Computed values

According to rVV10, cubic GeTe (space group Fm-3m) has a GH of 37.86 GPa, an isotropic Young's modulus in the Voigt–Reuss–Hill (VRH) scheme of 89.51 GPa, an energy relative to the R3m phase of 25.86 meV/atom, a ν (Hill average) of 0.182 and an isotropic aggregate VP of 4.071 km/s. As measured, GeTe (R3m) has a shear modulus of 23.4 GPa (ultrasonic pulse-echo time of flight) and a longitudinal speed of sound of 2.98 km/s (polycrystal, 300 K, resonant ultrasound). As measured, GeTe (rhombohedral, R3m) has a Young's modulus of 58.5 GPa (ceramic, 300 K, derived from ultrasonic sound velocities) and a Poisson's ratio of 0.25 (ceramic, 300 K, derived from ultrasonic sound velocities).

At the PBEsol level, α-LiFeO2-type lithium indium oxide (under biaxial strain of +1.2% in the (001) plane) shows a computed electronic band gap of 1.96 eV. When LiInO2 (I41/amd) is measured, the optical gap is 4.0 eV (from a Tauc plot, at an unstated temperature, by diffuse reflectance, on a powder).

At the HSE06 level, tetragonal lead titanium oxide (space group P4mm, No. 99) (under biaxial strain of +3.6% in the (100) plane) shows a computed electronic band gap of 2.98 eV.

According to PBE+D3(BJ), Mg2PBr (space group R3m) has a cell length a of 4.237 Å, a c-axis lattice parameter of 20.43 Å, a ρ of 2.502 g/cc and a mean distance to the closest neighbouring atom of 2.482 Å.

At the HSE06@PBE level, thallium gallium diselenide (space group I222, No. 23) (+3% axial strain along [010] at fixed cross-section) shows a computed electronic band gap of 1.07 eV. In the lab, unstrained TlGaSe2 (C2/c) shows a band gap of 1.93 eV.

At the PBEsol level, tin(IV) nitride (space group P31c, No. 159) (+2.4% [1-100] uniaxial strain) shows a cell volume per atom of 17.0 Å³/atom.

According to PBE, Co9Ni3Zn2P7 (space group P-6, No. 174) has a cell volume per atom of 11.5 Å³/atom.

According to MACE-MPA-0 (machine-learned potential), quaternary Heusler MnFeCoSi (remark: without LO-TO splitting) has a highest phonon wavenumber at q = 0 (without LO–TO splitting) of 320 cm^-1.